DFT results

crystal & symmetry & system & method & remark & result & expt. \\
\hline
GeAs2S4 & R-3m & - & DD-RSH-CAM & - & theoretical band gap 0.92 eV & - \\
cubic AlBaZn$_2$ & Fm$\bar{3}$m & - & r2SCAN meta-GGA & - & ρ 5.231 g/cm³; mean nearest-neighbour (NN) spacing 3.122 Å; length of lattice vector a 7.209 Å; average Al-site bond length (8 nearest neighbors) 3.122 Å & - \\
orthorhombic CuKS & Cmcm & - & r2SCAN meta-GGA & - & volume per atom 30.8 Å³/atom & - \\
tetragonal CuHfMo & P4/nmm & - & DFT (PBEsol) & - & DOS near E$_F$ (about ±0.2 eV) 0.453 states/eV per atom; shear modulus (VRH average) 79.42 GPa; E$_{Hill}$ 207.8 GPa; single-crystal elastic constant C11 290.5 GPa; single-crystal elastic constant C12 129.2 GPa; single-crystal elastic constant C13 124.7 GPa & - \\
tetragonal ordered InSb$_{0.5}$As$_{0.5}$ & I$\bar{4}$2d & - & DFT-LDA & - & volume per atom 30.0 Å³/atom & - \\
trigonal Ba$_2$O$_6$Os & P$\bar{3}$m1 & - & r2SCAN+D3(BJ) & - & theoretical band gap 1.47 eV & - \\
Li2InGaS4 & I-4 & - & r2SCAN+D3(BJ)-ATM & - & harmonic mean of the directional hole effective masses 0.711 m₀ & - \\
tetragonal Al$_2$CaTe$_4$ & I422 & - & DD-RSH-CAM & - & theoretical band gap 2.19 eV & - \\
trigonal AsGaSr & P3m1 & - & DFT (PBEsol) & - & volume per atom 25.3 Å³/atom & - \\
Sr2MgSb2 & Cmc21 & - & PET-MAD-S 1.6 (machine-learned potential) & - & shear modulus (VRH average) 21.00 GPa; E$_{Hill}$ 51.70 GPa; Voigt-Reuss-Hill Poisson ratio ν$_{VRH}$ 0.231; polycrystalline P-wave velocity 3.730 km/s; transverse sound velocity v$_t$ of the polycrystalline aggregate 2.206 km/s; elastic Debye temperature θ$_D$ 224.4 K & - \\
monoclinic Na$_3$O$_8$P$_2$Sc & C2/m & - & r2SCAN meta-GGA & without LO-TO splitting & ω$_{max}$(Γ) 1180 cm⁻¹ & - \\
rhombohedral HfO$_3$Zn & R3c & - & SG4 & - & volume per atom 11.4 Å³/atom & - \\
monoclinic Ca$_3$Ge$_2$O$_8$Sr & Pm & on the lattice of SrCa3Sn2O8 & HSE06 hybrid DFT & - & theoretical band gap 3.85 eV & - \\
monoclinic Na$_2$O$_3$Pd & C2/m & - & SOGGA11 & - & theoretical band gap 1.30 eV & - \\
monoclinic AlAsB$_5$Sb$_5$ & Pm & - & HSE06 hybrid DFT & - & ΔH$_f$ 0.23 eV per atom & - \\
CrB-type GeY & Cmcm & - & HSE06 hybrid DFT & - & DOS near E$_F$ (about ±0.4 eV) 0.399 states/eV per atom & - \\
In5AlSb3As3 & P3m1 & - & DFT (PBEsol) & - & K$_0$ 49 GPa & - \\
rhombohedral La$_2$MgO$_6$Ti & R$\bar{3}$ & - & DFT (PBEsol) & - & volume per atom 12.0 Å³/atom & La2MgO6Ti (P21/c): volume = 12.10 Å³/atom (diffraction) \\
monoclinic GeO$_6$Zr$_2$ & Cm & - & r2SCAN meta-GGA & doubtful & harmonic mean of the directional hole effective masses 2.610 m₀ & - \\
Mg3ZnSi2O8 & P-3m1 & - & r2SCAN+rVV10 & - & effective mass of electrons 0.41 m₀ & - \\
tetragonal GeLi$_2$PbS$_4$ & I$\bar{4}$2m & on the lattice of Li2PbGeSe4 & DFT (PBEsol) & without LO-TO splitting & ω$_{max}$(Γ) 354 cm⁻¹ & - \\
rhombohedral F$_3$NO$_4$Sn$_3$ & R3 & at 5 GPa & HISS & - & frequency of the lowest Γ-point optical mode (negative values denote imaginary frequencies) 56.23 cm⁻¹ & - \\
cubic CaF$_6$Rb$_2$Zn & Fm$\bar{3}$m & on the lattice of Rb2CaCdF6 & r2SCAN meta-GGA & - & low-frequency dielectric constant 11.8 & - \\
tetragonal HfNi$_2$Si$_2$ & I4/mmm & - & MACE-MPA-0 (machine-learned potential) & - & volume per atom 13.6 Å³/atom & - \\
orthorhombic CSi$_3$ & Pmn2$_1$ & - & GFN1-xTB (tight binding) & - & DOS near E$_F$ (about ±0.2 eV) 0.051 states/eV per atom & - \\
tetragonal CCa$_2$IrZn & P4/mmm & - & vdW-DF-cx & without LO-TO splitting & ω$_{max}$(Γ) 815 cm⁻¹ & - \\
MnNi3Ga2 & P-3m1 & -1.5% biaxial strain in the (0001) plane & AM05 & - & net magnetization 0.64 μB per atom & - \\
hexagonal Mg$_5$O$_6$Zn & P$\bar{6}$m2 & - & PBEsol0 & - & theoretical band gap 5.01 eV & - \\
monoclinic AlGa$_2$Pt$_3$Y$_6$ & C2 & - & HSE06 hybrid DFT & - & DOS near E$_F$ (about ±0.4 eV) 0.597 states/eV per atom; enthalpy of mixing ΔH$_{mix}$ from the Amm2 end members Y$_2$PtAl and Y$_2$PtGa -1.531 meV atom⁻¹ & - \\
rhombohedral F$_6$NaOs & R$\bar{3}$m & - & DFT (PBEsol) & - & ΔH$_f$ -2.06 eV per atom & - \\
3R-NbSe2 & R3m & -1.5% uniaxial strain along [11-20], other dimensions held & optB88-vdW & - & DOS near E$_F$ (about ±0.2 eV) 0.960 states/eV per atom; average v$_F$ 2.249 10⁵ m/s; strain energy 2.257 meV atom⁻¹; σ (uniaxial, tension positive) -2.198 GPa & - \\
cubic NbRu$_2$ & Fd$\bar{3}$m & - & HSE12 & - & volume per atom 15.0 Å³/atom & - \\